DFT results

PBE+D3 run on alpha-SnO [P4/nmm], sheet, 3 layers finished: EA = 3.58 eV [observed: SnO (P4/nmm): electron affinity 3.8 eV (printed film about 4 nm thick, UPS)]
LDA run on plumbous fluoride, (001) thin film, roughly 8 Å in thickness, outermost Pb sites occupied by Sr finished: EA = 2.23 eV
r2SCAN+rVV10 run on monoclinic ordered W0.5Mo0.5Se0.5Te1.5 [P21/m, #11], freestanding sheet, 2 ML finished: EA = 3.98 eV
PBE run on orthorhombic ScKBr4(010) slab [Cmmm, #65], slab thickness = 21.2 Å finished: EA = 4.35 eV
PBE run on CuPt-ordered GaAs0.5Sb0.5(11-20) slab, slab thickness = 4.2 Å finished: EA = 3.82 eV
LDA run on BiSbTe3 [R-3m], sheet, 2 layers finished: EA = 4.56 eV
PBE run on rhombohedral InAlO3(11-20) slab [R3c, #161], slab thickness = 10.4 Å finished: EA = 4.86 eV
LDA run on orthorhombic ordered Hf0.5Zr0.5O2(010) slab [Pmmn, #59], slab thickness = 7.1 Å finished: EA = 2.62 eV
rev-vdW-DF2 run on SnBiInTe4 [R3m], sheet, 2 layers (remark: doubtful) finished: EA = 4.72 eV
PBE+D3(BJ) run on ordered Ba0.5Sr0.5FI, freestanding sheet finished: EA = 2.30 eV
r2SCAN run on orthorhombic ordered AlP0.2As0.8(100) slab [Imm2, #44], slab thickness = 6.0 Å finished: EA = 5.10 eV
PBE run on trigonal Al2InP3(11-20) slab [P3m1, #156], slab thickness = 7.9 Å finished: EA = 4.20 eV
PBE run on InP, (110) film, about 13 Å thick finished: EA = 4.17 eV
HSE06@PBE run on rhombohedral ordered Mg0.5Cd0.5Te(11-20) slab [R3m, #160], slab thickness = 4.6 Å finished: EA = 3.10 eV
PBE0@PBE run on 2H-carborundum(10-10) slab [P63mc, #186], film thickness: 5.3 Å, termination: H finished: EA = 0.95 eV
PBE run on orthorhombic titanium(IV) oxide(010) slab [Pnma, #62], slab thickness = 9.4 Å finished: EA = 4.39 eV [observed: TiO2 (rutile, P42/mnm): electron affinity 4 eV]
PBEsol run on ordered NbWTe1.5Se2.5, freestanding sheet (remark: doubtful) finished: EA = 5.23 eV
LDA run on trigonal ZrAsBr [P3m1, #156], freestanding sheet, 2 ML (remark: doubtful) finished: EA = 3.99 eV
HSE06 run on Cd3S2Se [P3m1], (11-20) surface, 6.4 Å film finished: EA = 3.83 eV
LDA run on 2H-copper aluminum dioxide(11-20) slab [P63/mmc, #194], slab thickness = 7.1 Å finished: EA = 3.50 eV
PBE run on orthorhombic hafnium(IV) oxide(100) slab [Pca21, #29], slab thickness = 5.3 Å finished: EA = 3.22 eV [observed: HfO2 (phase not stated): electron affinity 2.7 eV]
MS2 run on rhombohedral Al2In3NAs4(010) slab [R3m, #160], slab thickness = 8.1 Å finished: EA = 4.36 eV
PBE+D3(BJ) run on ZnSe [P4/nmm], sheet, 2 layers finished: EA = 3.78 eV [observed: ZnSe (F-43m): electron affinity 4.09 eV (300 K)]
PBE run on monoclinic diyttrium trichloride(010) slab [C2/m, #12], slab thickness = 3.8 Å finished: EA = 2.85 eV
LDA run on Hg3Zn2SeTe4 [Cm], (010) surface, 9.0 Å film finished: EA = 4.48 eV
PBE0 run on orthorhombic InScYN3(100) slab [Imm2, #44], slab thickness = 10.0 Å finished: EA = 3.14 eV
HSE06@PBE run on BiSb3S2Te4, freestanding sheet finished: EA = 4.03 eV
rev-vdW-DF2 run on orthorhombic germanium(II) selenide, freestanding sheet, 4 ML finished: EA = 3.90 eV [observed: GeSe (Pnma): electron affinity 4.27 eV (ionisation energy less the band gap)]
HSE06 run on GeBiScTe4, sheet (remark: doubtful) finished: EA = 4.87 eV
LDA run on CdGeI4 [Pm], sheet, 3 layers finished: EA = 3.89 eV
PBEsol run on trigonal In3P2Sb(11-20) slab [P3m1, #156], slab thickness = 8.6 Å finished: EA = 3.94 eV
PBEsol run on theta-aluminum(III) oxide(001) slab, slab thickness = 21.9 Å finished: EA = 3.76 eV [observed: Al2O3 (phase not stated): electron affinity 1 eV]